{"formula": "SrCdAsI", "sg": "#166", "case": "(0001)-plane biaxial strain: +2%", "xc": "rVV10", "minimum optical phonon frequency ω_min at the Γ point (imaginary modes negative) [cm-1]": 26.24}
{"formula": "Co2ZnSn", "sg": "#225", "case": "(110)-plane biaxial strain: +1.6%", "xc": "HSE", "remark": "doubtful", "average volume per atom [Å3/atom]": 15.5}
{"formula": "CuAl5", "sg": "#47", "case": "fixed AgAl5 cell", "xc": "HSE", "calculated bandgap energy [eV]": 0.00}
{"formula": "TiS", "sg": "#187", "xc": "MACE-MPA-0 (machine-learned potential)", "average volume per atom [Å3/atom]": 15.0, "expt.": "TiS (R-3m): volume 14.86 Å³/atom (diffraction)"}
{"formula": "Cd2Zn2SeTe3", "sg": "#25", "xc": "GGA-PBEsol", "remark": "doubtful", "total (electronic + ionic) dielectric constant": 11.9}
{"formula": "ZnTe", "sg": "F-43m", "case": "+3% shear strain between [001] and [110]", "xc": "GGA-PBEsol", "remark": "without LO-TO splitting", "top zone-centre optical mode [cm-1]": 188, "expt.": "unstrained ZnTe (zinc blende, F-43m): highest zone-centre phonon 177 cm⁻¹ (single crystal, 300 K, off-resonance Raman)"}
{"formula": "CaMgAgY", "sg": "#216", "case": "uniaxial [110] strain of +1.2%", "xc": "r²SCAN", "minimum optical phonon frequency ω_min at the Γ point (imaginary modes negative) [cm-1]": 66.28}
{"formula": "CrFe2Si", "sg": "#139", "xc": "optPBE-vdW", "density of states within about 0.4 eV of the Fermi energy [states/eV per atom]": 1.032, "spin polarization near the Fermi level [%]": 78.14, "maximum site-projected spin moment [Bohr magnetons]": 1.334}
{"formula": "Cu2CdGeSe2Te2", "sg": "#42", "xc": "PET-MAD-S 1.6 (machine-learned potential)", "K0 [GPa]": 54}
{"formula": "La3YO8", "sg": "#8", "xc": "GGA-PBEsol", "me* [mₑ]": 0.72}
{"formula": "Ag2FeSnS4", "sg": "#42", "xc": "vdW-DF-C09", "maximum site-projected spin moment [Bohr magnetons]": 3.038}
{"formula": "Fr2KYCl6", "sg": "#225", "xc": "PET-MAD-S 1.6 (machine-learned potential)", "K0 [GPa]": 17}
{"formula": "Ti3MoCuNi", "sg": "I4/mmm", "xc": "GGA-PBEsol", "density of states within about 0.4 eV of the Fermi energy [states/eV per atom]": 1.088}
{"formula": "Cs2K2ZnSb2", "sg": "R-3m", "xc": "GGA-PBEsol", "calculated Eg (direct) [eV]": 1.196}
{"formula": "zincblende CaO", "xc": "r²SCANh", "calculated bandgap energy [eV]": 4.46, "expt.": "CaO (rocksalt, Fm-3m): band gap 6.9 eV"}
{"formula": "CsRb2Ir3Te6", "sg": "#8", "xc": "r²SCAN", "remark": "without LO-TO splitting", "top zone-centre optical mode [cm-1]": 176}
{"formula": "Cu2B2STe2Se", "sg": "#5", "xc": "r²SCAN+D3(BJ)", "me* [mₑ]": 0.35}
{"formula": "PbSn5S6", "sg": "#12", "xc": "MACE-MPA-0 (machine-learned potential)", "remark": "without LO-TO splitting", "top zone-centre optical mode [cm-1]": 231}
{"formula": "CaBi2HfO6", "sg": "R3", "case": "-3.6% biaxial strain in the (0001) plane", "xc": "HSE", "remark": "without LO-TO splitting", "top zone-centre optical mode [cm-1]": 686}
{"formula": "Mg3BN3", "sg": "P63/m", "case": "at 3 GPa", "xc": "TASK", "calculated bandgap energy [eV]": 3.56}
{"formula": "CaZn4Se4Te", "sg": "#44", "case": "+1.5% shear, axes [100] and [010]", "xc": "r²SCAN", "energy difference ΔE with respect to the unstrained lattice [meV per atom]": 0.217, "tangential stress [GPa]": 0.178}
{"formula": "CdPtSn2O6", "sg": "Cmmm", "case": "+1.5% uniaxial strain along [001]", "xc": "MACE-MPA-0 (machine-learned potential)", "average volume per atom [Å3/atom]": 13.2}
{"formula": "HfSeTe", "sg": "#156", "case": "uniaxial [11-20] strain of +2.4%", "xc": "rVV10", "average volume per atom [Å3/atom]": 28.8}
{"formula": "SiGeSb", "sg": "#164", "xc": "optPBE-vdW", "calculated bandgap energy [eV]": 0.00}